First-principles data

Compound & Symmetry & Case & Method & Remark & Result & lab value \\
\hline
Nb1 O4 Sb1 & P-1, #2 & - & r2SCAN meta-GGA & - & volume per atom 14 A^3/atom & Nb1 O4 Sb1 (Pna21): volume = 13.47 Å³/atom (diffraction) \\
N3 Ti2 Zr1 & Cmcm, #63 & - & DFT (PBEsol) & - & formation energy per atom -1.9 eV atom⁻¹ & - \\
Bi1 I1 W1 & P-6m2, #187 & at 4 GPa & rev-vdW-DF2 & - & volume change -6.562 % & - \\
ordered Ge0.5Sn0.5O & P4mm, #99 & - & DFT-LDA & - & volume per atom 15 A^3/atom & - \\
tetragonal palladium monosulfide & - & - & MACE-MPA-0 (machine-learned potential) & - & volume per atom 18 A^3/atom & volume = 17.07 Å³/atom (diffraction) \\
Lu1 Sm1 Te2 & R-3m, #166 & - & DFT (PBEsol) & - & volume per atom 29 A^3/atom & - \\
ordered CsSnBr1.5I1.5 & Pmmm, #47 & -0.75% biaxial strain in the (001) plane & DFT-LDA & - & computed band gap 0.0 eV & unstrained CsSnBr1.5I1.5 (alloy, Pm-3m): band gap = 1.56 eV (diffuse reflectance) \\
As7 Ga1 In6 & R3m, #160 & - & PBEsol+D3 & - & formation energy per atom -0.2 eV atom⁻¹ & - \\
ordered InP0.8As0.2 & I-4, #82 & - & PBE+D3 & - & elastic modulus C13 47.98 GPa; elastic modulus C33 86.00 GPa; elastic modulus C44 39.71 GPa & - \\
InBiF4 & Cmmm & - & DFT (PBEsol) & - & volumetric mass density 5.215 g/cc; ⟨d_NN⟩ 2.326 Å; unit-cell edge length a 8.215 Å; cell length b 8.354 Å; lattice constant c 3.710 Å; ⟨d_NN⟩ (In site, 6-fold coordination) 2.688 Å & - \\
Nb5 Ti1 & P2/m, #10 & on the lattice of ZrNb5 & DFT (PBEsol) & - & computed band gap 0.0 eV & - \\
VGe2 & I4/mmm & at 3 GPa & WC+SOC & - & mean density of states in a window of roughly ±0.2 eV centred on E_F 0.421 states/eV per atom; Fermi-surface average of v_F 4.867 10⁵ m/s & - \\
Mo1 Re1 S1 Te3 & P3m1, #156 & at 2 GPa & DFT-LDA & - & mean density of states in a window of roughly ±0.2 eV centred on E_F 0.557 states/eV per atom & - \\
cubic perovskite strontium titanium trioxide & - & +1.6% biaxial strain in the (110) plane & GW (G0W0 from PBE) & - & computed band gap 3.1 eV & unstrained SrTiO3 (Pm-3m): band gap = 3.2 eV (bulk) \\
iron palladium (FePd) & Pm-3m, #221 & - & rSCAN & not the ground state & total magnetic moment per atom 1.8 Bohr magnetons per atom & FePd (alloy, Fm-3m): saturation moment per atom = 1.685 μB (magnetic induction) \\
ordered Hf0.5Zr0.25Ti0.25O2 & I-4, #82 & -2.4% biaxial strain in the (100) plane & r2SCAN+D3(BJ) & - & hole effective mass (harmonic mean over directions) 1.654 m_0; energy relative to the unstrained structure 16.53 meV/atom; ⟨σ_∥⟩ (tension positive) -11.07 GPa & - \\
ordered Cd2Bi3I0.5Cl0.5 & C2, #5 & - & PET-OMat-S (machine-learned potential) & - & wavenumber of the lowest-lying optical phonon at the Brillouin zone centre (negative if imaginary) 11.34 1/cm & - \\
Co3 Ni1 Si8 & I4/mmm, #139 & +0.75% biaxial strain in the (001) plane & SevenNet-l3i5 (machine-learned potential) & - & energy relative to the unstrained structure 0.558 meV/atom; ⟨σ_∥⟩ (tension positive) 0.938 GPa & - \\
Fe5PO8 & C2 & - & PBE+U & - & unit-cell edge length a 10.18 Å; cell length b 5.908 Å; lattice constant c 6.079 Å; conventional unit cell angle β 123.8 degrees & - \\
Ag1 Co1 Sn8 & C222, #21 & - & DFT (PBEsol) & - & formation energy per atom -0.1 eV atom⁻¹ & - \\
Cr2 Ge5 Nd2 Ru1 & Ibam, #72 & - & DFT (PBE) & - & volume per atom 19 A^3/atom & - \\
Bi2Sb2Se3Te3 & Cm & - & PET-MAD-S 1.6+D3(BJ) (machine-learned potential) & without LO-TO splitting & highest Γ-point phonon frequency 183 1/cm & - \\
H1 I1 K1 Li1 & P4mm, #99 & -1.5% biaxial strain in the (100) plane & GW (G0W0 from PBE) & - & computed smallest valence-to-conduction band gap at the same k-point 5.746 eV & - \\
ordered Ga0.5Al0.5BN2 & Amm2, #38 & +2% uniaxial strain along [100] & DFT (PBEsol) & - & hole effective mass (harmonic mean over directions) 0.650 m_0; energy relative to the unstrained structure 4.545 meV/atom; uniaxial stress (tension positive) 9.017 GPa & - \\